With PBEsol, we obtain for a slab cut parallel to the (010) plane of La₅FeAg₂ (about 12 Å thick (on the ordered crystal's own axes), with Ce for the outermost La) (remark: doubtful) a distance from a replaced site to the nearest atom of the rest of the film of 2.094 Å.
With WC, we obtain for a (010)-oriented BaAg₅Zn₂ surface [Immm] (7.6 Å film) (remark: doubtful: it includes the strain energy of another functional's geometry) a surface energy of 1.02 J/m2.
With SG4, we obtain for Ti₂V₂SiC₂ [C2/m] (remark: doubtful: it includes the strain energy of another functional's geometry) an energy of mixing from Ti2V2C3 and Ti2V2Si3 in the C2/m structure of 184.6 meV/atom.
With r²SCAN, we obtain for an As(Te) center in B3 magnesium telluride (1 in 16) a calculated widest gap near the Fermi level of 2.959 eV and a calculated gap between filled and empty levels of 0.000 eV. In experiments on undoped MgTe (F-43m), the band gap is 3.5 eV (quoted in the Experimental column of Table 1).